Calculated properties

Formula & Space group & Case & lab value & Method & Remark & Result \\
\hline
tetragonal perovskite SnTiO3 & P4mm & - & SnTiO3 (R-3): band gap = 1.82 eV (powder, diffuse reflectance) & HSE06 & - & calculated largest gap near EF 2.290 eV; calculated gap between the highest occupied and lowest unoccupied levels 2.290 eV \\
KNaLaNbO5 & P4/nmm & Mo substituting for Nb, 1 in 4 & - & MS1 & - & calculated largest gap near EF 2.436 eV; calculated gap between the highest occupied and lowest unoccupied levels 1.442 eV \\
Hf2ZrNi4Sb4 & I-42m & neutral Va_Ni defect, 33-atom cell & - & HSE06 & - & calculated largest gap near EF 0.614 eV; calculated gap between the highest occupied and lowest unoccupied levels 0.614 eV \\
trirutile zinc tantalate & - & Ru_Ta defect, 1 in 8 & undoped ZnTa2O6 (Pbcn): band gap = 4.36 eV & r2SCAN+rVV10 & - & calculated largest gap near EF 1.253 eV; calculated gap between the highest occupied and lowest unoccupied levels 1.253 eV \\
tetragonal zircon BVO & - & - & - & LDA & - & calculated largest gap near EF 2.596 eV; calculated gap between the highest occupied and lowest unoccupied levels 2.596 eV \\
SrCrF5 & C2/c & neutral F_i defect, 28-atom cell & - & PBEsol & - & calculated largest gap near EF 1.206 eV; calculated gap between the highest occupied and lowest unoccupied levels 0.036 eV \\
BaCu2SnSe4 (copper barium tin selenide) & Ama2 & Pb_Sn defect, 1 in 4 & undoped BaCu2SnSe4 (orthorhombic, Ama2): band gap = 1.72 eV & r2SCAN+rVV10 & doubtful & calculated largest gap near EF 0.387 eV \\
TeS & P1 & Br substituting for S (site 1 of 3), 8.33% Br & - & rVV10 & - & calculated largest gap near EF 0.426 eV; calculated gap between the highest occupied and lowest unoccupied levels 0.000 eV \\
GaAl4As2Sb3 & R3m & - & - & B1WC & - & calculated largest gap near EF 1.017 eV; calculated gap between the highest occupied and lowest unoccupied levels 1.017 eV \\
YAlGeO5 & Pbam & Bi substituting for Ge, 1 in 4 & - & HSE06 & doubtful: the run may have ended in a false, metastable or unconverged electronic or spin state & calculated largest gap near EF 2.551 eV; calculated gap between the highest occupied and lowest unoccupied levels 0.000 eV; total spin moment per cell 0.000 Bohr magnetons; maximum local spin moment 0.000 Bohr magnetons \\
CdZnSSe & Pm & - & Cd0.5Zn0.5S0.5Se0.5 (wurtzite, P63mc): band gap = 2.43 eV (film, 300 K, optical transmission) & DSH & - & calculated largest gap near EF 2.324 eV; calculated gap between the highest occupied and lowest unoccupied levels 2.324 eV \\
GaAl2P2Sb & Imm2 & Bi_Sb defect, 1 in 5 & - & HSE06 & - & calculated largest gap near EF 1.354 eV; calculated gap between the highest occupied and lowest unoccupied levels 1.354 eV \\
SrCuNiF6 & C2 & - & - & r2SCAN+rVV10 & - & calculated largest gap near EF 2.005 eV; calculated gap between the highest occupied and lowest unoccupied levels 1.155 eV \\
Li2CrO2F & P-3m1 & neutral O_i defect, 24-atom cell & - & DD-r2SCANH & not the ground state & calculated largest gap near EF 5.685 eV; calculated gap between the highest occupied and lowest unoccupied levels 5.685 eV; total spin moment per cell 12 Bohr magnetons; maximum local spin moment 2.892 Bohr magnetons \\
Ba2LaTaO6 & R-3 & - & - & HISS & - & calculated largest gap near EF 5.945 eV; calculated gap between the highest occupied and lowest unoccupied levels 5.945 eV \\
MgSnO2 & Aem2 & neutral F_i defect, 32-atom cell & - & HSE06+D3(BJ) & doubtful: a missing or small moment may come from starting with too little spin, or none & calculated largest gap near EF 1.967 eV; calculated gap between the highest occupied and lowest unoccupied levels 0.000 eV \\
AgGaSe2O8 & C2/m & vanadium replacing Se, 1 in 8 & - & DD-r2SCANH & - & calculated largest gap near EF 2.872 eV; calculated gap between the highest occupied and lowest unoccupied levels 1.297 eV; total spin moment per cell 1 Bohr magnetons; maximum local spin moment 0.537 Bohr magnetons \\
Cd2Zn3SSe4 & R3m & - & - & HSE12s & - & calculated largest gap near EF 1.993 eV; calculated gap between the highest occupied and lowest unoccupied levels 1.993 eV \\
InGaZnO4 (IGZO) & R3m & Tl_Zn defect, 1 in 4 & undoped InGaZnO4 (R-3m): band gap = 3.5 eV (single crystal) & AM05 & - & calculated largest gap near EF 0.875 eV; calculated gap between the highest occupied and lowest unoccupied levels 0.000 eV \\
MgCd3S3Se & P3m1 & neutral Va_Cd defect (site 3 of 3), 32-atom cell & - & SCAN0 & doubtful: the moment doesn't fit the electron count, so bands are partly filled on this k-mesh & calculated largest gap near EF 1.682 eV; calculated gap between the highest occupied and lowest unoccupied levels 0.000 eV; total spin moment per cell 1 Bohr magnetons; maximum local spin moment 0.231 Bohr magnetons \\
Cd5Zn2Se3Te4 & P1 & Mg_Cd defect (site 5 of 5), 1 in 10 & - & HSE06 & - & calculated largest gap near EF 1.546 eV; calculated gap between the highest occupied and lowest unoccupied levels 1.546 eV \\
Mg3Cd3Zn2O8 & Amm2 & - & - & vdW-DF3-opt2 & - & calculated largest gap near EF 0.478 eV; calculated gap between the highest occupied and lowest unoccupied levels 0.478 eV \\
MoPO5 & P4/n & N substituting for O (1-fold site), 5% N & - & r2SCAN & - & calculated largest gap near EF 1.564 eV; calculated gap between the highest occupied and lowest unoccupied levels 0.631 eV \\
Li3BrI2 & Imm2 & - & - & LDA & - & calculated largest gap near EF 3.936 eV; calculated gap between the highest occupied and lowest unoccupied levels 3.936 eV \\
CsKO2 & C2/c & Ca_K defect, 1 in 8 & - & HSE06 & doubtful: a hybrid seldom loses a moment, so this one has probably kept a false state from its start & calculated largest gap near EF 2.546 eV; calculated gap between the highest occupied and lowest unoccupied levels 0.000 eV; total spin moment per cell 0.000 Bohr magnetons; maximum local spin moment 0.000 Bohr magnetons \\
orthorhombic lanthanum gallate & - & Y_La defect, 25% Y & undoped LaGaO3 (Pnma): band gap = 4.4 eV & r2SCAN & - & calculated largest gap near EF 4.437 eV; calculated gap between the highest occupied and lowest unoccupied levels 4.437 eV \\
CuHgF5 & P-1 & Cd_Hg defect, 1 in 4 & - & PBEsol & - & calculated largest gap near EF 1.561 eV; calculated gap between the highest occupied and lowest unoccupied levels 0.032 eV \\
Ti3Si5C8 & Pm & neutral C vacancy (site 6 of 8), 32-atom cell & - & HSE06 & doubtful: the moment doesn't fit the electron count, so bands are partly filled on this k-mesh & calculated largest gap near EF 0.698 eV; calculated gap between the highest occupied and lowest unoccupied levels 0.000 eV; total spin moment per cell 1.5 Bohr magnetons; maximum local spin moment 0.347 Bohr magnetons \\
Zn6S4SeTe & Cm & neutral Va_S defect (site 3 of 4), 36-atom cell & - & HSE06 & - & calculated largest gap near EF 1.902 eV; calculated gap between the highest occupied and lowest unoccupied levels 1.902 eV \\
Sr2TeH2 & I4/mmm & I_Te defect, 1 in 9 & - & HSE06 & - & calculated largest gap near EF 2.279 eV; calculated gap between the highest occupied and lowest unoccupied levels 0.000 eV \\
YTa3N6 & P21/m & As_N defect (site 6 of 6), 1 in 24 & - & HSE06 & doubtful: the cells may differ in a second way, such as a distortion that only some of them made, so their differences needn't come from the stated change & calculated largest gap near EF 1.242 eV; calculated gap between the highest occupied and lowest unoccupied levels 1.242 eV \\
Li2RhO2F & P-3m1 & neutral Va_Li defect, 54-atom cell & - & r2SCAN+rVV10 & - & calculated largest gap near EF 2.005 eV; calculated gap between the highest occupied and lowest unoccupied levels 0.000 eV \\